{"compound": "monoclinic In3GaN4", "space_group": "#12", "method": "PBEsol", "energy of formation [eV/atom]": 0.09}
{"compound": "monoclinic W3MoS4Se4", "space_group": "#6", "method": "rev-vdW-DF2", "energy of formation [eV/atom]": -0.78}
{"compound": "tetragonal SnSb", "space_group": "#119", "method": "PBEsol", "energy of formation [eV/atom]": 0.00}
{"compound": "orthorhombic NiB", "space_group": "#63", "method": "PET-OMat-S (machine-learned potential)", "energy of formation [eV/atom]": -0.22, "measured": "formation enthalpy = -46 kJ/mol (quoted from thermochemical reference data)"}
{"compound": "orthorhombic ZrSi2", "space_group": "#63", "method": "LDA", "remark": "doubtful: it includes the strain energy of another functional's geometry", "energy of formation [eV/atom]": -0.73, "measured": "formation enthalpy = -159.4 kJ/mol (orthorhombic, 298 K)"}
{"compound": "corundum-type In2O3", "space_group": "#167", "method": "LDA", "energy of formation [eV/atom]": -1.80, "measured": "formation enthalpy = -925.92 kJ/mol (α, 298 K)"}
{"compound": "tetragonal La3TeS2", "space_group": "#139", "method": "r2SCAN", "energy of formation [eV/atom]": -2.16}
{"compound": "monoclinic ZnCdSn2O6", "space_group": "#8", "method": "PBE", "energy of formation [eV/atom]": -1.45}
{"compound": "tetragonal Ta2GaAg5", "space_group": "#115", "method": "LDA", "remark": "doubtful: it includes the strain energy of another functional's geometry", "energy of formation [eV/atom]": 0.33}
{"compound": "monoclinic In2AlGaN4", "space_group": "#6", "method": "LDA", "energy of formation [eV/atom]": -0.80}
{"compound": "trigonal ZnSiP2", "space_group": "#156", "method": "PBE+D3(BJ)", "remark": "doubtful: it includes the strain energy of another functional's geometry", "energy of formation [eV/atom]": -0.17, "measured": "ZnSiP2 (I-42d): formation enthalpy = -123.9 kJ/mol"}
{"compound": "cubic Ba2TiNbO6", "space_group": "#225", "method": "AM05", "energy of formation [eV/atom]": -3.16}
{"compound": "hexagonal W2CSi", "space_group": "#187", "method": "PBEsol", "energy of formation [eV/atom]": -0.06}
{"compound": "monoclinic WMoSeTe3", "space_group": "#12", "method": "rev-vdW-DF2", "energy of formation [eV/atom]": -0.26}
{"compound": "tetragonal YTeF", "space_group": "#129", "method": "PBE", "energy of formation [eV/atom]": -2.53}
{"compound": "trigonal YScAlN3", "space_group": "#156", "method": "MACE-MPA-0+D3(BJ) (machine-learned potential)", "energy of formation [eV/atom]": -1.65}
{"compound": "In2AlSe3", "system": "sheet", "method": "PBE", "remark": "doubtful: it includes the strain energy of another functional's geometry", "energy of formation [eV/atom]": -0.59}
{"compound": "InGa2AlO6", "space_group": "R3", "method": "SevenNet-l3i5 (machine-learned potential)", "energy of formation [eV/atom]": -2.02}
{"compound": "monoclinic WMoSi4", "space_group": "#12", "method": "revPBE", "remark": "doubtful: it includes the strain energy of another functional's geometry", "energy of formation [eV/atom]": -0.37}
{"compound": "triclinic Ga4Sc2AlInO12", "space_group": "#1", "method": "r2SCAN", "energy of formation [eV/atom]": -2.58}
{"compound": "rhombohedral Na2Li2Ta3NbO12", "space_group": "#146", "method": "LDA", "energy of formation [eV/atom]": -2.93}
{"compound": "orthorhombic PdPtGe2", "space_group": "#31", "method": "PBE", "energy of formation [eV/atom]": -0.48}
{"compound": "KLaZrSnO6", "space_group": "I4/mmm", "method": "PBEsol", "remark": "doubtful: it includes the strain energy of another functional's geometry", "energy of formation [eV/atom]": -2.78}
{"compound": "trigonal InGaSe2", "space_group": "#164", "method": "revPBE+D3(BJ)", "remark": "doubtful: it includes the strain energy of another functional's geometry", "energy of formation [eV/atom]": -0.50}